Calculated properties

V₄InC₂As (space group P6̄m2) by r2SCAN -> atomic volume 13 Å^3/atom
TiRhAs (space group F4̄3m) by r2SCAN+rVV10 -> atomic volume 17 Å^3/atom [observed: TiRhAs (Pnma): volume = 14.88 Å³/atom (diffraction)]
LiSr₂AgO₄ (space group P4/mmm), -1.5% axial strain in the [001] direction by AM05 -> atomic volume 14 Å^3/atom
Hf₂PdSi₂ (space group Immm) by r2SCAN+D3(BJ) -> atomic volume 16 Å^3/atom